DFT results

r²SCAN gives NiS (F-43m) a mean atomic volume of 15.6 Å3/atom. Measurements on NiS (R3m) find a volume of 14.02 Å³/atom (diffraction).
PBE gives trigonal MgCdZnO3 (P3m1, No. 156) a mean atomic volume of 13.9 Å3/atom.
SevenNet-0 (machine-learned potential) gives AgAlGe2O6 (R-3) a mean atomic volume of 13.1 Å3/atom.
MACE-MPA-0 (machine-learned potential) gives cuprite (cuprous oxide) (ε_[110] = +2%, uniaxial) a mean atomic volume of 13.2 Å3/atom. As measured, unstrained Cu2O (Pn-3m) has a volume of 12.97 Å³/atom (diffraction).